RuRhAgAl in F-43m, (110) surface, 4.4 Å film by PBE → work function 4.68 eV
Hf<sub>2</sub>S (dihafnium sulfide) in No. 194, (10-10) face, 8.7 Å thin film by PBEsol → calculated band-gap energy 0.00 eV
Cu<sub>2</sub>CoTi in No. 47 by PBE → atomic volume 12.5 A^3/atom
Na2Au3 in Immm, (100) surface, 4.8 Å film by PBE+D3(BJ) → near-Fermi-level density of states (DOS, window half-width ≈ 0.2 eV) 0.553 states/eV per atom
(11-20)-oriented Li<sub>2</sub>FCl surface in No. 156, 14.2 Å thin film by PBE → mean nearest-neighbour (NN) spacing 1.961 Å, film thickness (nucleus to nucleus) 13.19 Å, minimum interatomic distance 1.781 Å
AuScGe in No. 186, neutral germanium on the gold site, relative to the pure elements, supercell of 36 atoms by PBE → E<sub>f</sub> 1.88 eV
(100)-oriented GaIn<sub>2</sub>Sb<sub>3</sub> surface in No. 119, 6.8 Å thin film by PBEsol → work function 4.60 eV
GeSi<sub>2</sub>N<sub>4</sub> in No. 6, substitutional carbon on the nitrogen site (site 5 of 8), 1 of 16 replaced by vdW-DF-C09 (remark: doubtful: it includes the strain energy of another functional's geometry) → substitutional energy 3.56 eV
ordered In<sub>0.5</sub>Ga<sub>0.5</sub>N in No. 160, neutral native indium interstitial, calculated in a cell of 28 atoms by PBE → largest displacement of a host atom 2.127 Å
GeSi3O8 in P-4, Sb substituting for Si (site 2 of 2), 1 in 6 by r²SCAN (remark: doubtful: it includes the strain energy of another functional's geometry) → substitutional energy 6.87 eV
rutile zinc(II) fluoride in No. 136, substitutional mercury on the zinc site, 1 of 16 replaced by PBE0@PBE → calculated max. energy gap near E<sub>F</sub> 6.082 eV, calculated energy gap between occupied and unoccupied states 6.082 eV [measured: undoped ZnF2 (P42/mnm): band gap = 7.0 eV]
TlVO<sub>3</sub> (thallium(I) metavanadate) in No. 57, (010) face, 21.9 Å thin film by PBEsol → surface energy σ 0.23 J/m2
InSbSTe<sub>2</sub> in No. 160, two-dimensional structure, layer number N = 1 by HSE06@PBE → calculated lowest direct bandgap 1.411 eV
CoSi<sub>2</sub> (cobalt disilicide) in No. 139, substitutional aluminum on the silicon site, doped at 1 in 16, biaxially strained by -0.8% in the (001) plane by PBE → near-Fermi-level density of states (DOS, window half-width ≈ 0.4 eV) 0.395 states/eV per atom
(101)-oriented AgTi<sub>2</sub> surface in No. 139, 11.4 Å thin film by PBEsol → calculated band-gap energy 0.00 eV
gamma-CuBr in F-43m by PBE0 → calculated band-gap energy 2.93 eV [measured: band gap = 2.96 eV (sphalerite, 298 K)]
Sn2SeTe in R-3m, (11-20) surface, 8.7 Å film by r²SCAN → mean nearest-neighbour (NN) spacing 2.822 Å, film thickness (nucleus to nucleus) 6.710 Å, minimum interatomic distance 2.764 Å
RuIr in P4/mmm, (110) surface, 9.6 Å film by WC → near-Fermi-level density of states (DOS, window half-width ≈ 0.2 eV) 1.321 states/eV per atom
(010)-oriented Sn<sub>8</sub>AuPd surface in No. 21, 17.4 Å thin film by PBEsol → surface energy σ 0.46 J/m2
Rb2SnBr5Cl in I4mm by PBE+D3 (remark: doubtful) → harmonic mean of the directional hole effective masses 1.412 m_e
Mo<sub>3</sub>NbC<sub>2</sub>N<sub>2</sub> in No. 156, substitutional sulfur on the nitrogen site (next to 3 Mo and 3 Nb), doped at 1 in 8, biaxially strained by +1.2% in the (0001) plane by LDA (remark: doubtful: it includes the strain energy of another functional's geometry) → substitutional energy 1.54 eV
MoSeTe in No. 156, two-dimensional structure, 2 monolayers by HSE06@PBE (remark: doubtful) → IP 5.55 eV
CuPt-ordered InGaAs2 in R3m, (11-20) surface, 6.3 Å film by PBEsol (remark: doubtful: it includes the strain energy of another functional's geometry) → surface energy σ 0.62 J/m2
SnGeS4, neutral Ge vacancy in a sheet, 24-atom cell by PBE → IP 6.01 eV
CoTiSi in No. 157, neutral cobalt on the silicon site (next to 6 Co and 3 Ti), calculated in a cell of 27 atoms by PBE → near-Fermi-level density of states (DOS, window half-width ≈ 0.4 eV) 0.796 states/eV per atom
(11-20)-oriented Al<sub>2</sub>GaEuAs surface in No. 156, 8.5 Å thin film by MACE-MPA-0 (machine-learned potential) → surface energy σ 0.66 J/m2
Cd<sub>3</sub>Sc in No. 194, neutral cadmium vacancy, supercell of 24 atoms, under cadmium-rich conditions by MACE-MPA-0 (machine-learned potential) → E<sub>f</sub> 1.22 eV
rhombohedral nickel subsulphide by PBE → atomic volume 13.6 A^3/atom [measured: volume = 13.60 Å³/atom (diffraction)]
Pb<sub>6</sub>S<sub>5</sub>Se in No. 12 by PET-OMat-S (machine-learned potential) (remark: without LO-TO splitting) → highest optical phonon frequency at Γ 197 cm-1
BaH<sub>2</sub> (barium dihydride) in No. 62, substitutional strontium on the barium site, 1 of 8 replaced by rev-vdW-DF2 → substitutional energy -0.03 eV
(001)-oriented Al<sub>6</sub>Ni<sub>5</sub>Pd surface in No. 12, 6.1 Å thin film by PBEsol → calculated band-gap energy 0.00 eV
AgLiF<sub>2</sub> in No. 122 by PBE → atomic volume 13.8 A^3/atom